Simulation summary

cinnabar (HgS), (101̄0) surface, thickness t = 11.9 Å
functional: HSE06
calculated band gap: 2.54 eV
observed: bulk HgS (cinnabar (alpha), P3121): band gap 2.1 eV (direct)

Sc3GaIn2N6 in Pm
functional: HSE06
calculated band gap: 2.67 eV

WSeTe in R3m, No. 160, 2D sheet, 4-layer stack
functional: LDA
remark: doubtful: so small a gap may close between the k-points
calculated band gap: 0.03 eV

Mg3Hg2S2Te3 in Cm
functional: HSE03
calculated band gap: 1.35 eV

HgPBr in Cm, No. 8, 2D sheet, 5-layer stack
functional: PBE+D3(BJ)
calculated band gap: 0.00 eV

ZnFe₂LiAs₂(110) surface in Pmma, No. 51, thickness t = 7.7 Å
functional: PBEsol
remark: doubtful
calculated band gap: 0.00 eV

SrCu4As2 in R-3m, (10-10) surface, 6.1 Å film
functional: r2SCAN
calculated band gap: 0.00 eV

CuPt-type AlInP₂
functional: HSE06
calculated band gap: 2.12 eV
observed: Al0.5In0.5P (alloy, F-43m): smallest direct gap 2.69 eV (film, 5 K)

B20 AlPt(001) surface in P2₁3, No. 198, thickness t = 7.3 Å
functional: r2SCAN
calculated band gap: 0.00 eV
observed: bulk AlPt (P213): band gap 0 eV (a metal, no gap)

rutile TiO2 in P42/mnm, (110) surface, 13.0 Å film
functional: HSE06
calculated band gap: 3.63 eV
observed: bulk TiO2 (rutile, P42/mnm): band gap 3.0 eV (direct)

GaAuSc in P6₃mc, No. 186
functional: PBE
calculated band gap: 0.00 eV

AlBN₂, 2D sheet
functional: LDA
calculated band gap: 3.31 eV

Fe2Si in I4/mmm, (001) surface, 17.6 Å film
functional: r2SCAN
calculated band gap: 0.00 eV

MnTi₂Ca₂O₈ in C2/m, No. 12
functional: HSE06
calculated band gap: 4.09 eV

AgCu in C2/m, (001) surface, 17.2 Å film
functional: vdW-DF-C09
calculated band gap: 0.00 eV

ScAlInGaO6 in R3
functional: r²SCAN0
calculated band gap: 5.96 eV

3R-MoS2 in R3m, sheet, 3 layers
functional: PBE+D3(BJ)
calculated band gap: 1.00 eV

MnLi₂Na₄Cl₈ in I4/mmm, No. 139
functional: RPBE
calculated band gap: 2.62 eV

TiAl4 in C2/m, (110) surface, 9.0 Å film
functional: PBEsol
calculated band gap: 0.00 eV

ZnHgTe₂(112̄0) surface in R3m, No. 160, thickness t = 8.9 Å
functional: HSE06
calculated band gap: 1.83 eV

Y₂AsPO₈ in I4̄m2, No. 119
functional: HSE06@PBE
calculated band gap: 6.31 eV

IrTe₂(101̄0) surface in P3̄m1, No. 164, thickness t = 13.6 Å
functional: optB88-vdW
calculated band gap: 0.00 eV
observed: bulk IrTe2 (C2/m): band gap 0 eV (a metal, no gap)

SnHf₂S₆ in C2/m, No. 12, 2D sheet, 1 layer thick
functional: HSE06@PBE
calculated band gap: 1.97 eV

B₂CTe, 2D sheet
functional: revPBE
calculated band gap: 0.00 eV